First-principles data

| formula | symmetry | case | functional | remark | result | experimental value |
|---|---|---|---|---|---|---|
| cadmium tin arsenide(11-20) slab | No. 166 | 6.0 Å slab | PBEsol | - | DOS near EF (about ±0.2 eV) 0.777 states/eV per atom | - |
| Zn3SSe2 | No. 156 | - | PBE | - | cell volume per atom 22 Å³ per atom | - |
| GeSiO4(1 1 0) slab | No. 20 | 15.0 Å slab | vdW-DF-cx | - | IP 8.2 eV | - |
| Ti4NbN5 | Immm | - | PBE | - | DOS near EF (about ±0.4 eV) 0.450 states/eV per atom | - |
| Ga3Al2Sb5 (gallium aluminum antimonide) | No. 8 | neutral aluminum on the gallium site (AlGa) (site 3 of 3), 30-atom supercell, elemental reference states | PBE | - | E_form 0.0 eV | - |
| PdPtSTe | No. 160 | 2D sheet, layer count 4 | optB88-vdW | - | cleavage energy Ecl 0.7 J/m² | - |
| NaLi3I4 (sodium lithium iodide) | No. 221 | - | PBEsol | - | static dielectric constant ε0 18 | - |
| In5P3As2(11-20) slab | No. 160 | 6.3 Å slab | PET-OMat-S (machine-learned potential) | - | surface energy γ 0.5 J/m² | - |
| GaAlPAs | P3m1 | In substituting for Ga (next to 3 As and 1 P), 1 in 8 | SevenNet-0 (machine-learned potential) | - | substitution energy 0.5 eV | - |
| LiBiO3 | R-3c | - | PBEsol | - | cell volume per atom 12 Å³ per atom | - |
| ScAlN2 (scandium aluminum nitride) | No. 166 | (11-20) facet, 4.5 Å slab | PBEsol | - | surface energy γ 3.1 J/m² | - |
| In2GaTe3 (indium gallium telluride) | No. 164 | gallium-site tin (SnGa), on 1 of 4 sublattice sites | PBE | - | DOS near EF (about ±0.4 eV) 0.465 states/eV per atom | - |
| antimony selenide | No. 62 | 2D sheet, layer number N = 1 | r2SCAN+D4 | - | EA 4.3 eV | Sb2Se3 (Pnma): electron affinity = 4.15 eV |
| GeSb2Te4 | - | neutral Te vacancy (next to 3 Ge and 3 Sb) in a sheet, 28-atom cell | r²SCAN | - | thickness d from the bottommost to the topmost atom 11.21 Å; average nearest-neighbor outward relaxation at the defect site -0.085 Å; largest displacement magnitude among host-lattice atoms 0.468 Å | - |
| tantalum pentoxide(1 1 0) slab | No. 65 | 14.9 Å slab | r²SCAN | - | calculated direct gap Eg,dir 3.202 eV | bulk Ta2O5 (Amm2): band gap = 4.0 eV (powder, diffuse reflectance) |
| O'3-NaNiO2 | C2/m | - | SevenNet-0 (machine-learned potential) | - | cell volume per atom 10 Å³ per atom | volume = 9.98 Å³/atom (diffraction) |
| AlBN2 | No. 8 | nitrogen-site oxygen (ON) (4-fold site), on 1 of 16 sublattice sites | rev-vdW-DF2 | - | substitution energy -0.2 eV | - |
| Cd2Zn8TeS5Se4 | No. 6 | - | LDA | - | cell volume per atom 22 Å³ per atom | - |
| WMoS4 (tungsten molybdenum sulfide) | No. 59 | 2D sheet, layer number N = 1 | PBE+D3(BJ) | - | IP 5.8 eV | - |
| niobium phosphide(1 1 0) slab | No. 109 | 3.5 Å slab | PBE | - | WF 4.2 eV | - |
| InGa2Al3N6 (indium gallium aluminum nitride) | No. 8 | - | PBE | - | cell volume per atom 12 Å³ per atom | - |
| NiSi2 | Fm-3m | Au substituting for Ni, 1 in 8 | LDA | - | unit cell dimension a 5.443 Å; average distance from the dopant site to its 8 nearest neighbors 2.496 Å; relative change in mean atomic volume 4.809 % | - |
| SnGeSi4 | Imm2 | - | PBE | - | lowest optical-branch frequency at the BZ center (negative for an imaginary mode) 77.31 cm^-1 | - |
| MoSTe | No. 164 | - | PBE+D3(BJ) | - | unit cell dimension a 3.319 Å; c-axis lattice parameter 12.94 Å; ρ_calc 6.880 g/cm3; nearest-neighbor distance averaged over all atoms 2.515 Å; average layer spacing d_avg 6.468 Å | - |
| IrCo2Ni intermetallic | No. 47 | (1 1 0) facet, 8.4 Å slab | revPBE | not the ground state | calculated energy gap 0.0 eV | - |
| niobium disulfide | No. 166 | 2D sheet, layer count 4 | LDA | - | DOS near EF (about ±0.2 eV) 0.554 states/eV per atom | - |
| aluminum sulfide | No. 9 | neutral aluminum vacancy (VAl) (site 2 of 2), 30-site supercell, μ_S at the S-rich limit | PET-OMat-S (machine-learned potential) | - | E_form 2.0 eV | - |
| MnTe2 | - | (001) film, about 8 Å thick, with Ti for the outermost Mn | LDA | doubtful | DOS near EF (about ±0.2 eV) 0.260 states/eV per atom; degree of spin polarisation around EF 5.44 % | - |
| TiW4 intermetallic | No. 12 | (1 0 0) facet, 6.4 Å slab | PBEsol | - | nearest-neighbor distance averaged over all atoms 2.587 Å; slab thickness between the outermost nuclei 4.794 Å; shortest interatomic distance d_min 2.543 Å | - |
| Co3Se4 | C2/m | (001) surface, 15.8 Å film | PBEsol | - | nearest-neighbor distance averaged over all atoms 2.297 Å; slab thickness between the outermost nuclei 15.11 Å; shortest interatomic distance d_min 2.217 Å | - |
| aluminum phosphide | - | (110) slab, approx. thickness 8 Å, As instead of the outermost P | r2SCAN+D4 | - | IP 5.8 eV | - |
| cubic boron arsenide | - | arsenic-site selenium (SeAs), on 1 of 16 sublattice sites | PBEsol | - | unit cell dimension a 4.777 Å; average distance from the dopant site to its 4 nearest neighbors 2.107 Å; relative change in mean atomic volume 0.132 % | - |